{"compound": "N6NbTi2V3", "space_group": "R3", "method": "PET-OMat-S (machine-learned potential)", "volume [Å³/atom]": 10}
{"compound": "TlPS3", "space_group": "Immm", "method": "GGA-PBEsol", "volume [Å³/atom]": 24, "measured": "volume 24.65 Å³/atom (diffraction)"}
{"compound": "As2BaHfRu", "space_group": "I-4m2", "method": "SevenNet-0 (machine-learned potential)", "volume [Å³/atom]": 24}
{"compound": "CuInPd2", "space_group": "Fm-3m", "method": "GGA-PBEsol", "volume [Å³/atom]": 15}
{"compound": "rock-salt InN", "space_group": "Fm-3m", "method": "DFT-LDA", "volume [Å³/atom]": 12, "measured": "InN (P63mc): volume 15.39 Å³/atom (diffraction)"}
{"compound": "Pb2Zn2STe2Se", "space_group": "Pm", "method": "PET-OMAD-S (machine-learned potential)", "volume [Å³/atom]": 28}
{"compound": "GeBi4STe6", "space_group": "P-3m1", "method": "DFT-LDA", "volume [Å³/atom]": 31}
{"compound": "Ag2GeOTe2", "space_group": "Cmc2_1", "method": "MACE-MPA-0 (machine-learned potential)", "volume [Å³/atom]": 28}
{"compound": "BrMgS2Sb", "space_group": "C2/m", "method": "r²SCAN", "volume [Å³/atom]": 24}
{"compound": "c-boron phosphide", "system": "-2% uniaxial strain along [110]", "method": "GFN1-xTB (tight binding)", "volume [Å³/atom]": 12, "measured": "unstrained BP (F-43m): volume 11.68 Å³/atom (diffraction)"}
{"compound": "S3Se5", "space_group": "P1", "system": "at 6 GPa", "method": "r2SCAN+D3(BJ)", "volume [Å³/atom]": 22}
{"compound": "ordered AlP0.25As0.75", "space_group": "Amm2", "system": "at 4 GPa", "method": "GGA-PBEsol", "volume [Å³/atom]": 21}
{"compound": "Cl4CuGa", "space_group": "I-4", "method": "HSE", "volume [Å³/atom]": 28, "measured": "Cl4CuGa (P-42c): volume 24.90 Å³/atom (288 K, diffraction)"}
{"compound": "MgMoN2", "space_group": "P63/mmc", "method": "SOGGA11", "volume [Å³/atom]": 10, "measured": "volume 9.68 Å³/atom (298 K, diffraction)"}
{"compound": "ordered PbGe0.25Sn0.75", "space_group": "P-43m", "method": "mBEEF", "volume [Å³/atom]": 36}
{"compound": "AuInS2", "space_group": "P42/m", "method": "GGA-PBEsol", "volume [Å³/atom]": 29}
{"compound": "SnTaNbO6", "space_group": "Cm", "method": "Hartree-Fock", "remark": "doubtful: it relaxed to a cell whose proportions differ from the given one's by over 8%", "volume [Å³/atom]": 17}
{"compound": "CSiTa2", "space_group": "P6_3/mmc", "method": "revTPSS", "volume [Å³/atom]": 14}
{"compound": "IrPtW2", "space_group": "P4/mmm", "method": "GGA-PBEsol", "volume [Å³/atom]": 15}
{"compound": "Hf2S4SeSnTe", "space_group": "Cm", "method": "r2SCAN+D3(BJ)-ATM+SOC", "volume [Å³/atom]": 26}
{"compound": "NiTa3", "space_group": "Pm-3n", "method": "SOGGA", "volume [Å³/atom]": 16}
{"compound": "ordered Hf0.5Zr1.5Au", "space_group": "P4mm", "method": "vdW-DF3-opt1", "volume [Å³/atom]": 20}
{"compound": "Ag7Si", "space_group": "Fm-3m", "method": "MACE-MPA-0 (machine-learned potential)", "volume [Å³/atom]": 18}
{"compound": "BaCrO6SrTa", "space_group": "F-43m", "method": "r²SCAN", "remark": "not the ground state", "volume [Å³/atom]": 13}
{"compound": "Fe2P-type Pt2Ge", "space_group": "P-62m", "method": "r²SCAN", "volume [Å³/atom]": 15}
{"compound": "SO2Cl2 (sulfuryl chloride)", "space_group": "Fdd2", "method": "PET-OMat-S+D3(BJ) (machine-learned potential)", "volume [Å³/atom]": 22}
{"compound": "Bi2CaO6Sn", "space_group": "R3", "system": "at 6 GPa", "method": "AM05", "volume [Å³/atom]": 14}
{"compound": "C49 zirconium disilicide", "system": "-1% biaxial strain in the (001) plane", "method": "PET-OMat-S (machine-learned potential)", "volume [Å³/atom]": 17, "measured": "unstrained ZrSi2 (Cmcm): volume 16.71 Å³/atom (diffraction)"}
{"compound": "AuAg", "space_group": "R-3m", "method": "SCAN+rVV10", "volume [Å³/atom]": 17}
{"compound": "Ta2CSn", "space_group": "R-3m", "method": "HSE", "volume [Å³/atom]": 16}
{"compound": "rock-salt indium monoselenide", "method": "r2SCAN-L", "volume [Å³/atom]": 26}
{"compound": "CdHg2SSeTe", "space_group": "P2_1", "method": "GGA-PBEsol", "volume [Å³/atom]": 29}